CsTm(SeO3)Cl2 (P21/c): calculated and measured properties

### Volume
| source | value | notes |
|---|---|---|
| DFT (r2SCAN) | 24.67 Å³/atom | calculated |
| expt. | 24.56 Å³/atom | diffraction |